PBEsol gives PbZrO3 (Amm2) (-2.4% biaxial strain in the (001) plane) a calculated band gap of 2.6 eV.
PBE predicts that the zinc tin oxide ZnSnO3 (C2/m, #12) (remark: doubtful: the differences between the cells may be largely numerical noise or rounding) has a direction-averaged hole mass mh (harmonic mean) of 3.040 m₀.
In experiments on YCd3 (Fm-3m), a = 7.412 Å (diffraction). PBE gives the Y-Cd compound YCd3 (Fm-3m, #225) an a of 7.195 Å, a density of 7.599 g/cm^3 and an average nearest-neighbor distance of 3.116 Å.
PBE+D3(BJ) gives ordered InOCl0.5Br0.5 (Pmm2, #25) (+2.25% shear strain between [100] and [001]) a calculated direct gap Eg,dir of 2.195 eV.
PBE gives the magnesium yttrium arsenide Mg3Y2As4 (P-43m, #215) (-0.75% biaxial strain in the (001) plane) a density of 3.489 g/cm^3, an average nearest-neighbor distance of 2.741 Å, a shortest Y–neighbor distance in the first coordination shell of 2.718 Å, a longest Y bond length in the first coordination shell of 2.824 Å and an ε⊥ (normal to the (001) plane) of 0.663 %.
PET-MAD-S 1.6 (machine-learned potential) predicts that Li3La (Fm-3m) has a lowest Γ-point phonon frequency excluding acoustic modes (imaginary reported as negative) of 215.2 1/cm.
PBE predicts that Ru4CSi3 (R3, #146) (remark: doubtful: it includes the strain energy of another functional's geometry) has a heat of formation of -0.2 eV atom⁻¹.
PBEsol gives ordered Mg0.5Cd0.25Zn0.25O (P4mm, #99) a calculated direct gap Eg,dir of 2.090 eV.
PBE predicts that a sheet of GeSc2Se2Te2 (remark: doubtful) has a conduction band minimum below the vacuum level of 5.8 eV.
Experiment gives unstrained KI (NaCl structure, Fm-3m) a static permittivity of 4.94. PBEsol predicts that B2 KI (+1.6% biaxial strain in the (110) plane) has an ε(0) of 10.
PBE+D3(BJ) predicts that the gallium aluminum arsenide Ga2AlAs3 (Cm, #8) (remark: doubtful: it includes the strain energy of another functional's geometry) has an E − E(Cm order, 50% unlike pairs) of -0.911 meV per atom.
When AgCuSe (eucairite, orthorhombic) is measured, the density is 7.887 g/cm³ (298 K, X-ray density). PBEsol predicts that the silver copper selenide AgCuSe (Cmcm, #63) has an a of 4.044 Å, a cell parameter along the b axis of 7.264 Å, a cell length c of 7.859 Å, a density of 7.205 g/cm^3, an average nearest-neighbor distance of 2.427 Å and a shortest Cu–neighbor distance in the first coordination shell of 2.373 Å.
MACE-MPA-0 (machine-learned potential) predicts that beta-CrPO4 (Cmcm) (-3% biaxial strain in the (001) plane) (remark: not the ground state) has a strain energy of 18.70 meV per atom and a mean in-plane stress (negative in compression) of -9.535 GPa.
SevenNet-l3i5 (machine-learned potential) gives MgZnGe2O6 (R3) a shear modulus (VRH average) of 70.55 GPa, a Hill-averaged Young's modulus of 184.7 GPa, an elastic tensor component C11 of 316.4 GPa, an elastic tensor component C12 of 133.6 GPa, an elastic tensor component C13 of 78.63 GPa and an elastic tensor component C33 of 254.7 GPa.
PBE predicts that the Au-Cu-Sn compound AuCuSn2 (P-31m, #162) has a heat of formation of -0.1 eV atom⁻¹.
PBE predicts that MnFe2Co2 (Fmmm) (-2% biaxial strain in the (001) plane) has an atomic volume of 11 Å³/atom.
PBEsol predicts that AlBNP (P3m1, #156) has a calculated band gap of 1.1 eV.
In experiments on TiC (Fm-3m), the volume is 10.13 Å³/atom (diffraction). LDA gives zinc-blende TiC an atomic volume of 12 Å³/atom.
PBE+D3(BJ) gives Sn3S2Se4 (C2/m, #12) (C2/m order with 56% unlike pairs) an atomic volume of 25 Å³/atom.
TPSS gives the Ti-Mo-Ru-Co compound TiMoRu3Co3 (P4mm, #99) (at 6 GPa) a density of states within about 0.2 eV of the Fermi energy of 1.116 states/eV per atom.
SevenNet-0+D3(BJ) (machine-learned potential) predicts that ordered BaZr0.5Ti0.5O3 (Fm-3m, #225) (-2.4% uniaxial strain along [001]) has a strain energy of 6.542 meV per atom and a uniaxial stress σ (positive in tension) of -6.469 GPa.
PBEsol gives ordered Hf0.5Zr0.5O2 (I4_1/a, #88) (+3% biaxial strain in the (001) plane) a lowest Γ-point phonon frequency excluding acoustic modes (imaginary reported as negative) of -54.73 1/cm, an average high-frequency dielectric constant of 5.419, a long-wavelength refractive index n∞ averaged over polarisation directions of 2.328 and an optical anisotropy Δn (ne − no) of -0.188.
MACE-MPA-0 (machine-learned potential) predicts that the zirconium tin sulfide ZrSnS4 (P-4m2, #115) has an atomic volume of 22 Å³/atom.
WC predicts that the nickel silicide NiSi (Pmmn, #59) (-4.5% uniaxial strain along [001]) has a density of states within about 0.2 eV of the Fermi energy of 0.271 states/eV per atom, a mean carrier speed at the Fermi energy of 5.822 10⁵ m/s, a strain energy of 30.95 meV per atom and a uniaxial stress σ (positive in tension) of -20.35 GPa.
PET-MAD-S 1.6 (machine-learned potential) gives Ga7PAs6 (R3m) (-3.6% biaxial strain in the (0001) plane) a strain energy of 30.11 meV per atom and a mean in-plane stress (negative in compression) of -6.338 GPa.
GLLB-SC gives ordered W0.5Mo0.5Se0.5Te1.5 (P3m1, #156) (-2.25% biaxial strain in the (0001) plane) a calculated band gap of 0.9 eV.
PBE predicts that ordered MgS0.5Se0.5 (Cm, #8) has a CBM effective mass of 0.23 m₀.
PBEsol gives the strontium manganese phosphide SrMnP2 (P4/nmm, #129) (remark: not the ground state) a density of states within about 0.2 eV of the Fermi energy of 0.807 states/eV per atom and a maximum local spin moment of 2.038 Bohr magnetons.
SevenNet-0 (machine-learned potential) predicts that the zirconium titanium molybdenum silicide ZrTi2MoSi8 (C222, #21) has an atomic volume of 15 Å³/atom.
MACE-MPA-0+D3(BJ) (machine-learned potential) predicts that YLuSi2O7 (C2, #5) has a shear modulus (VRH average) of 63.53 GPa and a Hill-averaged Young's modulus of 166.2 GPa.
GFN1-xTB (tight binding) gives ordered AlP0.25As0.75 (Pmm2, #25) an energy per atom referenced to the I-42m atomic arrangement of 2.164 meV per atom.
HSE06 gives ordered In0.75Al0.25Sb0.5As0.5 (C2, #5) a calculated band gap of 0.6 eV.